With DFT-PBEsol, we obtain for In3LaSe6Y2 in C2/m (C2/m-type order, 67% pairs of dissimilar atoms) a cell volume per atom of 28.2 Å^3/atom.
With PET-OMat-S (machine-learned potential), we obtain for Fe2NbNi5 in I4/mmm a cell volume per atom of 11.9 Å^3/atom.
With DFT-r2SCAN, we obtain for AgIr4Pt2Ru in R-3m a cell volume per atom of 15.2 Å^3/atom.
Calculations on CsI3In in R-3 ((0001) in-plane biaxial strain of -1.5%) with CHGNet 0.3.0 (machine-learned potential) yield a cell volume per atom of 51.4 Å^3/atom.
Calculations on AgCuIn2Ni2 in Amm2 with DFT-r2SCAN yield a cell volume per atom of 17.3 Å^3/atom.
With DFT-HSE06, we obtain for Al2FePd in P4/mmm a cell volume per atom of 12.6 Å^3/atom.
Calculations on Ca3GaZn2 in P-3m1 ((10-10) in-plane biaxial strain of +1%) with DFT-PBEsol yield a cell volume per atom of 23.9 Å^3/atom.
Calculations on Al3Au2GaMn2Rh4Ti4 in Fmm2 (uniaxially strained by -3% along [010]) with PET-OMAD-S (machine-learned potential) yield a cell volume per atom of 13.8 Å^3/atom.
With rVV10, we obtain for C9H9ClN2O2 in P-1 a cell volume per atom of 9.6 Å^3/atom. As measured, it has a volume of 10.20 Å³/atom (298 K, diffraction).
With r2SCAN+D3(BJ), we obtain for CH7N7O4 in Pc (at 1 gigapascals) a cell volume per atom of 8.5 Å^3/atom. As measured, CH7N7O4 (Pc) at ambient pressure has a volume of 9.59 Å³/atom (293 K, diffraction).
With DFT-r2SCAN, we obtain for Au2LaSbZn in P4/nmm a cell volume per atom of 22.7 Å^3/atom.
With PET-MAD-S 1.6+D3(BJ) (machine-learned potential), we obtain for W2ZrS5Te in Cm a cell volume per atom of 20.9 Å^3/atom.